{"formula": "NaGeP", "sg": "R3m", "xc": "SevenNet-l3i5+D3(BJ) (machine-learned potential)", "volume [Å^3/atom]": 20.7}
{"formula": "SnCdCu2S2Te2", "sg": "C2", "xc": "MACE-MPA-0 (machine-learned potential)", "θD^el [K]": 197.4}
{"formula": "LaZrCo2Si2", "sg": "P-3m1", "xc": "MACE-MPA-0 (machine-learned potential)", "remark": "without LO-TO splitting", "highest Γ-point phonon frequency [cm^-1]": 317}
{"formula": "Mg5Se2Te3", "sg": "I-4m2", "xc": "HSE06", "single-crystal elastic constant C33 [GPa]": 49.78, "single-crystal elastic constant C44 [GPa]": 20.42, "Poisson's ratio νH in the Hill approximation": 0.341, "aggregate compressional wave velocity VP [km s⁻¹]": 4.113, "isotropic aggregate VS [km s⁻¹]": 2.020, "θD^el [K]": 215.9}
{"formula": "CuAu3", "sg": "Pmm2", "xc": "PBEsol", "electronic density of states near the Fermi level (within about 0.2 eV) [states/eV per atom]": 0.320, "Fermi velocity averaged over the Fermi surface [10⁵ m/s]": 10.58, "directionally averaged bare plasma frequency [eV]": 8.171, "(ρλ)_avg over directions [10⁻¹⁶ Ω m²]": 8.582}
{"formula": "YCo2Si2", "sg": "I4/mmm", "xc": "PET-OMat-S (machine-learned potential)", "E_form [eV atom⁻¹]": -0.83}
{"formula": "SnPb5S4Se2", "sg": "P-3m1", "case": "under biaxial strain of +2.4% in the (11-20) plane, other dimensions fixed", "xc": "SevenNet-l3i5 (machine-learned potential)", "strain energy Es [meV per atom]": 10.82, "average in-plane stress (tensile positive) [GPa]": 2.467}
{"formula": "magnesium sulphide", "sg": "Pmmn", "xc": "r2SCAN", "calculated minimum direct energy gap [eV]": 4.021}
{"formula": "CrV4", "sg": "I4/m", "xc": "PBEsol", "single-crystal elastic constant C33 [GPa]": 328.2, "single-crystal elastic constant C44 [GPa]": 19.70, "Poisson's ratio νH in the Hill approximation": 0.409, "aggregate compressional wave velocity VP [km s⁻¹]": 6.261, "isotropic aggregate VS [km s⁻¹]": 2.457, "θD^el [K]": 356.9}
{"formula": "Ag5Rb", "sg": "P6/mmm", "xc": "r2SCAN", "volume [Å^3/atom]": 22.5}
{"formula": "AuAgBa2Sb2", "sg": "Pc", "case": "ε_[100] = -0.5%, uniaxial", "xc": "HISS", "calculated minimum direct energy gap [eV]": 0.686, "strain energy Es [meV per atom]": 0.141, "axial stress under uniaxial loading (tensile positive) [GPa]": -0.287}
{"formula": "InAg2Hf", "sg": "F-43m", "xc": "PET-OMAD-S (machine-learned potential)", "G_VRH [GPa]": 17.00, "Young's modulus (Voigt–Reuss–Hill average) [GPa]": 48.41, "single-crystal elastic constant C11 [GPa]": 108.3, "single-crystal elastic constant C12 [GPa]": 105.0, "single-crystal elastic constant C44 [GPa]": 49.07, "Poisson's ratio νH in the Hill approximation": 0.424}
{"formula": "TiY3B8", "sg": "P6/mmm", "xc": "MS-B86bl", "calculated energy band gap [eV]": 0.00}
{"formula": "BiMgSe2Br", "sg": "C2/m", "xc": "r2SCAN", "E_form [eV atom⁻¹]": -1.05}
{"formula": "RuPtZnAl", "sg": "F-43m", "xc": "LDA", "volume [Å^3/atom]": 13.2}
{"formula": "gallium(II) telluride", "sg": "R-3m", "experiment": "GaTe (monoclinic layered, C2/m): band gap = 1.66 eV (photoluminescence)", "xc": "LDA", "calculated energy band gap [eV]": 0.00}
{"formula": "Sn2Ca", "sg": "Cmcm", "xc": "PBEsol", "E_form [eV atom⁻¹]": -0.49}
{"formula": "LaSb2B2N", "sg": "I4/mmm", "xc": "r2SCAN", "E_form [eV atom⁻¹]": -0.13}
{"formula": "Al6GaBN8", "sg": "P-4m2", "xc": "LDA", "calculated minimum direct energy gap [eV]": 3.162}
{"formula": "W5Ta", "sg": "Cmmm", "case": "1.5 GPa", "xc": "EAM (force field)", "wavenumber of the lowest-lying optical phonon at the Brillouin zone centre (negative if imaginary) [cm^-1]": 122.9}
{"formula": "GaSr3PO3", "sg": "P6_3/mmc", "xc": "optB86b-vdW", "calculated energy band gap [eV]": 0.71}
{"formula": "Mg3Sr5Ge4", "sg": "P-43m", "xc": "PBEsol", "electron effective mass [m₀]": 0.11}
{"formula": "Pb4SSeTe2", "sg": "P3m1", "xc": "HSE06", "remark": "doubtful", "electron effective mass [m₀]": 0.28}
{"formula": "Sn4Se5S", "sg": "P2/m", "xc": "HSE06+D3(BJ)", "electronic density of states near the Fermi level (within about 0.4 eV) [states/eV per atom]": 0.282, "ΔE_mix vs. R-3m Sn2Se3 and R-3m Sn2S3 [meV per atom]": 0.921}